According to HSE12s, rhombohedral IrCo$_{2}$NiGa$_{4}$ [R$\bar{3}$m] has a net spin moment of 0.39 Bohr magnetons per atom. At the PBEsol level, orthorhombic Fe$_{5}$Al$_{6}$ [Immm] (+1% biaxial strain in the (010) plane) shows a net spin moment of 0.38 Bohr magnetons per atom. At the PBEsol level, hexagonal KErS$_{2}$ [P6$_{3}$/mmc] shows a net spin moment of 0.75 Bohr magnetons per atom. At the LDA level, LiOsBr6 [R-3m] (at 1 GPa) shows a net spin moment of 0.17 Bohr magnetons per atom. According to TM, Mn3Pt [Pm-3m] (spins parallel) (remark: doubtful: the cell isn't fully relaxed) has a net spin moment of 0.71 Bohr magnetons per atom. At the PBEsol level, tetragonal Fe$_{2}$Pt$_{3}$Ni$_{2}$ [I4mm] shows a net spin moment of 1.11 Bohr magnetons per atom. At the PBEsol level, cubic Ca$_{3}$CoO$_{6}$ [Fm$\bar{3}$m] shows a net spin moment of 0.30 Bohr magnetons per atom. According to PBEsol, cubic Fe$_{3}$Ni [Pm$\bar{3}$n] has a net spin moment of 2.11 Bohr magnetons per atom. According to LDA, orthorhombic Mn$_{2}$PdAu$_{3}$ [Cmmm] has a net spin moment of 0.00 Bohr magnetons per atom. According to r2SCAN, TaMoCo [P3m1] has a net spin moment of 0.50 Bohr magnetons per atom. At the N12 level, monoclinic C$_{16}$H$_{24}$Cl$_{4}$CuN$_{2}$ [C2] shows a net spin moment of 0.02 Bohr magnetons per atom. At the PBEsol level, L21 MnFe$_{2}$Si (+2% biaxial strain in the (001) plane, other dimensions held) shows a net spin moment of 0.75 Bohr magnetons per atom. Experiment gives unstrained MnFe2Si (Fm-3m) a saturation moment per atom of 0.65 μB (magnetization). According to SCAN+rVV10, tetragonal LaMn$_{2}$Sn$_{2}$ [I4/mmm] has a net spin moment of 0.00 Bohr magnetons per atom. At the PBEsol level, Fe4HfSrGe4 [C2/m] shows a net spin moment of 0.67 Bohr magnetons per atom. At the PBEsol level, monoclinic MnNi$_{5}$ [C2/m] shows a net spin moment of 0.95 Bohr magnetons per atom. According to PBEsol, orthorhombic Sr$_{2}$Fe$_{3}$O$_{5}$ [Cmmm] (on the lattice of Sr2Cu3O5) has a net spin moment of 0.94 Bohr magnetons per atom.